DFT results

ilmenite ZnSnO3, (10-10)-plane biaxial strain: +1% / revPBE+D3(BJ) / computed minimum direct energy gap: 1.526 eV; vs experiment: unstrained ZnSnO3 (R-3): optical gap = 3.7 eV (at an unstated temperature, by optical absorption)
Sn2PtS6 in P-3m1 / GLLB-SC / computed minimum direct energy gap: 1.999 eV
zinc-blende MgS / HSE06 hybrid DFT / computed minimum direct energy gap: 4.571 eV
SnGeSeTe in Pmn21, uniaxial ε_[001] = +2%, ε⊥ = 0 / optB88-vdW / computed minimum direct energy gap: 0.826 eV
BaMg2P2 in P-3m1, (0001)-plane biaxial strain: +0.75% / DFT-LDA / computed minimum direct energy gap: 1.704 eV
MoWSSe3 in P3m1 / GGA-PBEsol / computed minimum direct energy gap: 0.933 eV
SnSi2O6 in C2 / GW (G0W0 from PBE) / computed minimum direct energy gap: 6.345 eV
matlockite-type BaFBr / TPSS / computed minimum direct energy gap: 4.952 eV; vs experiment: band gap = 8.3 eV (excitation spectrum threshold)